Calculated properties

| Compound | Symmetry | System | Theory | Remark | Calculated electronic band gap [eV] | lab value |
|---|---|---|---|---|---|---|
| monoclinic ZrSiN2O(010) | Cc | film 11.5 angstroms in thickness | HSE06 | - | 3.77 | - |
| hexagonal Zn3SSe2 | P6_3mc | - | HSEsol | - | 2.31 | - |
| tetragonal Al5As2Sb3(100) | I-4m2 | film 8.5 angstroms in thickness | HSE06 | - | 1.35 | - |
| cubic FeGa(110) | Pm-3m | film 10.2 angstroms in thickness | PBEsol | - | 0.00 | - |
| rhombohedral In4AlP2As3(11-20) | R3m | film 8.5 angstroms in thickness | r2SCAN | - | 1.44 | - |
| HfZr2TiS8 | Amm2 | sheet, 2 layers | HSE06 | - | 1.66 | - |
| A-type Y2O3(11-20) | - | film 5.5 angstroms in thickness | PBE | - | 2.12 | bulk Y2O3 (Ia-3): optical gap 5.61 eV (polycrystal, Tauc analysis of the UV absorption edge) |
| rhombohedral GeBiSbTe4 | R3m | two-dimensional structure, 2-layer-thick film | r²SCAN+rVV10 | doubtful: the gap is so narrow that the bands may be crossed or inverted | 0.02 | bulk GeBiSbTe4 (trigonal, R-3m): band gap 0.2 eV |
| wurtzite InP | P63mc | - | r2SCAN | - | 1.11 | InP (P63mc): band gap 1.42 eV (nanostructure, 300 K, photoluminescence) |
| SrF2 | Pnma | (001) surface, 11.1 Å film | PBEsol | - | 6.22 | - |
| orthorhombic Sn6SiGeO16 | Immm | - | mBJ | - | 2.69 | - |
| rock-salt InSe(110) | - | film 8.4 angstroms in thickness | LDA | - | 0.00 | bulk InSe (phase not stated): band gap 1.2 eV |
| cubic GaP(110) | - | film 21.1 angstroms in thickness | r2SCAN | - | 1.34 | bulk GaP (cubic, F-43m): band gap 2.26 eV (300 K) |
| rhombohedral TaNb | R-3m | - | LDA | - | 0.00 | - |
| trigonal SnSi2 | P-3m1 | - | HSE06 | - | 0.58 | - |
| rhombohedral Zn5SSe2Te2(11-20) | R3m | film 6.2 angstroms in thickness | LDA | - | 1.77 | - |
| orthorhombic SnO | Pmn2_1 | two-dimensional structure, 2-layer-thick film | HSE06@PBE | - | 2.90 | SnO (P4/nmm): optical gap 4.2 eV (nanostructure, 1 layer, electron energy-loss onset) |
| monoclinic MgMnS2(010) | Cm | film 3.6 angstroms in thickness | HSE06 | not the ground state | 2.30 | - |
| trigonal TaZrCN | P3m1 | - | r2SCAN | - | 0.00 | - |
| RuNiAl2 | - | (110) film, about 10 Å thick, with Ti for the outermost Al | r2SCAN | - | 0.00 | - |
| tetragonal Cs3K2Cl5(110) | P4/mmm | film 8.6 angstroms in thickness | PBE | - | 4.13 | - |
| alpha-HfNBr | - | two-dimensional structure, 2-layer-thick film | HSE06@PBE | - | 3.35 | - |
| orthorhombic GaAl2PAs2 | Imm2 | - | HSE06@PBE | - | 2.16 | - |
| zinc-blende SiGe(110) | - | 3.9 Å slab, dangling bonds saturated with H | HSE06@PBE | - | 2.86 | Si0.5Ge0.5 (alloy, amorphous): optical gap 1.43 eV (film, hydrogenated a-Si,Ge:H, about 50 at.% Ge, magnetron sputtered, Tauc plot) |